Calculated properties

crystal & space group & theory & result & measured \\
\hline
K2LiNbO4 & Amm2 & r2SCAN meta-GGA & static dielectric constant κ 17.1 & - \\
O$_{3}$U & #194 & HSE06 hybrid DFT & calculated E$_{g}$^dir 3.25 eV & O3U (P21): band gap 2.17 eV (experimental value quoted from Idriss) \\
Al$_{4}$Si$_{2}$Sr$_{3}$ & #164 & r2SCAN meta-GGA & net magnetic moment μ 0.00 Bohr magnetons per atom & - \\
Cl$_{3}$K$_{2}$Tl & #123 & r2SCAN+rVV10 & ρ 4.07 g cm⁻³; energy relative to the most stable decomposition products 21 meV atom⁻¹; E$_{coh}$ per atom 3.26 eV per atom & - \\